- Lu2GeO5 in C2/c: r²SCAN theoretical Eg 4.3 eV
- aluminum monotelluride (AlTe) in R-3m, rhombohedral: r²SCAN electron effective mass m* 0.38 m_0
- In4IrBa in Pmma, orthorhombic: Ziman's formula (on r2SCAN's electron-phonon coupling, with PBEsol's spin-orbit correction) r2SCAN phonon-limited temperature coefficient of resistivity α at room temperature with any correction for spin-orbit coupling 0.344 % per K
- C49-titanium disilicide, gap: HSE06: an index that was given by hand (remark: with an index that was given by hand) mask's best-focus shift between two pitches 7.6 nm, thickness giving an optical density (OD) of 3 at a wavelength of 193 nm 38 nm, contrast of the reticle's dense line/space pattern 92.6 %, n (film, λ = 193 nm) 1.87, k_film(193 nm) 2.80
- Bi6FeNb3O18 in P1: r²SCAN formation energy -2.0 eV per atom
- Cu2Sc in I4/mmm, tetragonal: r²SCAN ω_log (r2SCAN) 14.8 meV, electron–phonon coupling constant times mean square phonon energy in r2SCAN 91 meV²
- CaBa2P2 in Cmc21, orthorhombic, temperature: 300: Boltzmann equation in the hybrid HSE06 direction-averaged lattice thermal conductivity κ_lat at room temperature from the HSE06 phonon BTE 1.82 W m-1 K-1, smallest principal value of the lattice thermal conductivity tensor at room temperature (HSE06) 1.58 W m-1 K-1, κL,max/κL,min (HSE06, 300 K) 1.39, HSE06 average phonon linewidth-to-frequency ratio at room temperature 2.3 %, proportion of lattice thermal conductivity due to interband phonon tunnelling at room temperature (Boltzmann transport, HSE06) 7.14 %
- hollandite-type Ti3AlKO8(100) slab in Cm, monoclinic: r²SCAN surface formation energy 0.6 J m-2
- Ag2ZnSiSe4 in I-4: r2SCANh, of the electrons alone, at long wavelengths optical anisotropy Δn 0.057, refractive index 2.552
- Ga3Cu7La2 in P2/m, monoclinic: r²SCAN magnetic moment 0.0 μ_B/atom
- TeSO5 in P-1, triclinic: a photodiode's simulation (drift-diffusion, with HSE06's gap and AMSET on r2SCAN's bands) photodiode 3 dB bandwidth 0.09 GHz, product of 3 dB bandwidth and QE 0.09 GHz, saturation photocurrent density 15.8 A/cm², QE at 248 nm 100 %
- Ni2SrSb2(116) slab in I4/mmm, tetragonal, nonmagnetic calculation: r²SCAN surface formation energy 0.7 J m-2
- ZnIn2SnP4 in I-42m: r2SCANh average volume per atom 24 Å³ per atom
- AgSe in C2/m: optB86b-vdW theoretical Eg 0.0 eV
- BaPb3Te4 in R-3m: r2SCAN+rVV10, without spin-orbit coupling, averaged at 300 K, over all directions average effective mass of holes 0.47 m_0
- Bi4In4K3(001) slab in I4/mmm, tetragonal: r2SCAN+rVV10 electron work function 2.0 eV
- InAg2BS4 in I-4, tetragonal, gap: HSE06, wavelength: 248, thickness: 500: r2SCAN with independent particles and HSE06's gap, where absorption reaches 1 per μm (remark: by direct transitions alone, 0.33 eV above the indirect gap) absorption onset (α = 1 μm⁻¹) 2.50 eV
- monoclinic zinc diarsenide: r²SCAN average volume per atom 23 Å³ per atom [experimental value: volume 23.29 Å³/atom (diffraction)]
- TaCuK2Se4 in Fddd, orthorhombic: r2SCAN+rVV10 magnetic moment 0.0 μ_B/atom
- MnCrF5 in C2/c: HSE06 maximum atomic magnetic moment μ_max 4.18 μ_B, volume magnetization μ0M 0.00 T, E(lowest non-FM order) − E(FM) -2 meV per magnetic atom
- PdNiTe in Pnma, orthorhombic: r2SCAN+rVV10 density 9.87 g/cm3, decomposition energy (negative if stable) 13 meV atom⁻¹, cohesive energy per atom 4.18 eV per atom, total DOS at the Fermi energy 0.48 per eV per atom
- CdCuAgSiS4 in I-4, tetragonal: strained cells' levels (r2SCAN, without spin-orbit coupling) hole deformation potential Ξh 1.1 eV
- Ga5As3Te3 in Pmm2, orthorhombic, temperature: 300: HSE06 (remark: k-mesh untested) lattice thermal conductivity along the most conductive direction at room temperature from the Boltzmann transport equation with HSE06 9.81 W m-1 K-1, HSE06-BTE average κ_lat at room temperature with no isotope scattering 5.79 W m-1 K-1, κ_lat (a axis, 300 K, HSE06 BTE) 9.81 W m-1 K-1, lattice contribution to the thermal conductivity along b at room temperature (Boltzmann transport, HSE06 hybrid functional) 3.30 W m-1 K-1, c-axis lattice thermal conductivity at room temperature from the Boltzmann transport equation with HSE06 3.80 W m-1 K-1
- BeCu2SiTe4 in I-42m, tetragonal, temperature: 300, grain: 20, mass of: Be, mass: 112.4: Boltzmann equation in r2SCAN+rVV10, with Be's mass set to 112.4 average lattice thermal conductivity at room temperature for a grain size of 20 nm (BTE, r2SCAN, atomic mass of one element modified) 2.31 W m-1 K-1